Calculated properties

crystal  method  result  measured
kotoite-type Mg₃(BO₃)₂  r²SCAN+rVV10  volume per atom 9 Å3/atom  volume = 9.29 Å³/atom (diffraction)
Cu  OFR2  isotropic shear modulus 59.7 GPa; isotropic Young's modulus 160 GPa; isotropic Poisson's ratio 0.338; elastic constant C11 206 GPa; elastic constant C12 144 GPa; elastic constant C13 144 GPa  shear modulus = 48.3 GPa (293 K, isotropic aggregate), Young's modulus = 129.8 GPa (298 K, OFHC grade), Poisson's ratio = 0.33 (fcc, approximate), C11 = 170 GPa (fcc, single crystal, 298 K), C12 = 121.4 GPa (A1, single crystal, 298 K, adiabatic)